First-principles data

crystal; space group; system; functional; result; experiment
Rb2CdGeSe4; I-42m; -; PET-OMat-S (machine-learned potential); atomic volume 31 A^3/atom; -
α-Ca; -; under uniaxial strain of -1.5% in the [111] direction; r2SCAN; atomic volume 43 A^3/atom; unstrained Ca (Fm-3m): volume 43.93 Å³/atom (298 K, diffraction)
ordered Mg0.5Hg0.5S; Cm; -; r2SCAN; mh* (harmonic average over directions) 0.482 m0; -
LiCuGa2Se4; I-4; -; PBEsol; electron band mass 0.12 m0; -